{"formula": "cubic Cu (copper)", "sg": "Fm-3m", "case": "(223) facet, unreconstructed, vicinal to (111)", "xc": "RPBE on rescaled PBEsol geometries", "remark": "not checked against measurements", "work function φ [eV]": 4.41, "measured": "Cu (Fm-3m): work function 4.7 eV (photoelectric)"}
{"formula": "orthorhombic TiSi (titanium monosilicide)", "sg": "Pnma", "case": "(110) facet, outer planes as cut: Si/Si/Ti/Ti at depths of 0.0/0.3/0.7/1.2 Å, axes: 6.5 × 3.6 × 5.0 Å", "xc": "RPBE//rev-vdW-DF2", "remark": "not checked against measurements", "work function φ [eV]": 4.87}
{"formula": "hexagonal VSi2 (vanadium disilicide)", "sg": "P6222", "case": "(10-11) facet, outer planes as cut: V/VSi/Si/Si2 at depths of 0.0/0.6/1.1/1.7 Å", "xc": "optB88-vdW//rev-vdW-DF2", "remark": "not checked against measurements", "work function φ [eV]": 3.98, "measured": "VSi2 (P6222): work function 3.2 eV (298 K)"}
{"formula": "orthorhombic IrSi (iridium monosilicide)", "sg": "Pnma", "case": "(111) facet, outer planes as cut: Si/Ir/Ir/Si at depths of 0.0/0.8/1.1/1.9 Å, axes: 5.6 × 3.3 × 6.3 Å", "xc": "RPBE//rev-vdW-DF2", "remark": "not checked against measurements; the surface reconstructs far from this termination", "work function φ [eV]": 4.78, "measured": "IrSi (Pnma): work function 5.08 eV (photoemission in UHV)"}